Calculated properties

TaNb3V4Al4 (Pmm2) was studied in DFT (r2SCAN), where its largest Al–ligand distance in the first coordination shell equals 3.040 angstrom.
Ta3Co2Cu (P-3m1, no. 164) was studied in DFT-PBEsol, where its calculated band gap equals 0.0 eV.
Within DFT (LDA), NbIrSn (F-43m, no. 216) (remark: doubtful: it includes the strain energy of another functional's geometry) is found to have a heat of formation of -0.5 eV per atom.
Within MS-PBEl, GaAl2N3 (P-3m1, no. 164) (at 2 GPa) is found to have a V/N of 9 Å3/atom.
P (R-3m, no. 166) (at 4 GPa) was studied in rVV10, where its V/N equals 21 Å3/atom. When P (Cmce) at ambient pressure is measured, the volume is 19.03 Å³/atom (293 K, diffraction).
In2Al3P4As (R3m, no. 160) was studied in DFT (r2SCAN), where its heat of formation equals -0.5 eV per atom.
Within hybrid DFT (HSE06), TaNbCN (Imm2, no. 44) is found to have a D(E) averaged from about 0.2 eV below to about 0.2 eV above E_F of 0.500 states/eV per atom and a Fermi velocity averaged over the Fermi surface of 3.483 10⁵ m/s.
rhombohedral BiFeO3 (R3c) (-2% biaxial strain in the (10-10) plane) was studied in PBEsol+SOC, where its calculated minimum direct band gap equals 0.825 eV.
Ge3Pb3C2 (Cm, no. 8) was studied in DFT (r2SCAN) (remark: without LO-TO splitting), where its highest Γ-point phonon frequency equals 625 cm-1.
Ta3NbAs4Se4 (Pm) was studied in BEEF-vdW, where its calculated band gap equals 0.0 eV.
Within hybrid DFT (HSE06), Be3Zn3TeSe5 (Cm) is found to have a m_h* (harmonic average over directions) of 0.340 m0, a VRH shear modulus G of 36.28 GPa, a VRH-averaged elastic modulus E of 91.88 GPa, a largest normal-mode wavenumber at the simulation cell's Brillouin-zone center of 505.9 cm-1, a mixing energy relative to BeZnTe2 and BeZnSe2 in the R3m structure of 33.15 meV per atom and a Poisson's ratio (Voigt–Reuss–Hill average) of 0.266.
Within rVV10, SbAsS3 (Pmn21, no. 31) is found to have a V/N of 24 Å3/atom.
MgBeZnSe3 (P3m1, no. 156) (+3.6% shear strain between [1-100] and [0001]) was studied in DFT (r2SCAN), where its average distance from each atom to its closest neighbor equals 2.363 angstrom, its shortest Mg–X distance (X in the first shell) equals 2.496 angstrom and its largest Mg–ligand distance in the first coordination shell equals 2.563 angstrom.
Sc3MgGa2 (P4/mmm, no. 123) (on the lattice of Sc3ZnGa2) was studied in optB88-vdW, where its D(E) averaged from about 0.2 eV below to about 0.2 eV above E_F equals 0.619 states/eV per atom.
Within hybrid DFT (HSE06), ScIrGa2 (Cmcm, no. 63) (-1.5% uniaxial strain along [010]) is found to have a calculated band gap of 0.0 eV.
Within DFT (r2SCAN), Pb4Cd2S3Se3 (C2/m) (+2.25% uniaxial strain along [010], other dimensions held) is found to have a calculated band gap of 0.7 eV.